First-principles data

[r2SCAN] intermetallic Ca2Cu2Sn (space group Cmmm): volume per atom = 22 Å³ per atom
[r2SCAN+U] CaFeO2 (space group P-421m): volume per atom = 13 Å³ per atom [experiment: CaFeO2 (P4/mmm): volume 12.69 Å³/atom (diffraction)]
[r2SCAN+U] Mg3MnO4 (space group I4/mmm): volume per atom = 10 Å³ per atom
[r2SCAN] nickel palladium germanide (NiPdGe) (space group P4/nmm): volume per atom = 13 Å³ per atom